Simulation summary

DD-r2SCANH run on B1 SrO finished: calculated energy gap = 5.86 eV [measured: band gap = 5.8 eV]
GW (G0W0 from HSE06) run on CaLi2GeSe4 [I-42m] finished: calculated energy gap = 2.76 eV
DFT-LDA run on CdAgNaSeS [P3m1] finished: calculated energy gap = 0.00 eV
PBEsol+SOC run on PtFeRuV [Pmmm] (remark: doubtful) finished: calculated energy gap = 0.00 eV
HSE06 hybrid DFT run on CuPbSrO2F2 [Cmcm] finished: calculated energy gap = 0.00 eV
HSE06+D3 run on C18H4Cl4N4S4 [P-1], at 2 GPa finished: calculated energy gap = 1.83 eV
r2SCAN meta-GGA run on AuMgP [P6_3/mmc], at 12 GPa finished: calculated energy gap = 0.00 eV
HSE12s run on PdCaGe [P2_1/c] finished: calculated energy gap = 0.00 eV
r2SCAN meta-GGA run on Sn3Ni2Ag7 [P3m1] finished: calculated energy gap = 0.00 eV
TPSS run on PbRb2Te2 [Ibam] finished: calculated energy gap = 1.58 eV
GGA-PBEsol run on Bi-IV [Cmce], +1.5% uniaxial strain along [001] finished: calculated energy gap = 0.00 eV [measured: Bi (phase not stated): band gap = 0.8 eV (monolayer, planar honeycomb bonded to SiC(0001), topologically nontrivial gap)]
r2SCAN meta-GGA run on Zn2AuEu2Sb3 [P6_3/mmc], at 0.5 GPa finished: calculated energy gap = 0.00 eV
HSE06 hybrid DFT run on Zn2PN3 [Cmc2_1] finished: calculated energy gap = 4.17 eV [measured: band gap = 3.7 eV (powder, diffuse reflectance)]
HSEsol run on CdSbO2F [P21/m], +1% uniaxial strain along [010] finished: calculated energy gap = 2.99 eV
HSE06+D3(BJ) run on NbTaSe [I4mm] finished: calculated energy gap = 0.00 eV
HSE06 hybrid DFT run on KRbC2O2 [Cmcm], +3% uniaxial strain along [010] finished: calculated energy gap = 3.32 eV
GGA-PBEsol run on In2O3 [C2/m], +3% biaxial strain in the (001) plane, other dimensions held finished: calculated energy gap = 0.37 eV [measured: unstrained In2O3 (cubic bixbyite, Ia-3): optical gap = 3.75 eV]
BLYP run on SnAl2BaO6 [P4/mmm] finished: calculated energy gap = 0.00 eV
r2SCAN+SOC run on SnZn3Rh4 [I4/mmm] finished: calculated energy gap = 0.00 eV
HSE06 hybrid DFT run on FeAsP [P2/m], on the lattice of RuAsP finished: calculated energy gap = 1.12 eV
DFT-LDA run on CaBaGeS4 [P2_1/m], -3% uniaxial strain along [100] finished: calculated energy gap = 2.25 eV
M11-L run on TaMoTiC3 [P3m1], -3% uniaxial strain along [0001] finished: calculated energy gap = 0.00 eV
B3PW91 run on K2TeBrCl5 [I4mm], +2.4% uniaxial strain along [100] finished: calculated energy gap = 3.40 eV
r2SCAN-L run on InFeSc3 [Pm-3m], on the lattice of La3FeIn finished: calculated energy gap = 0.00 eV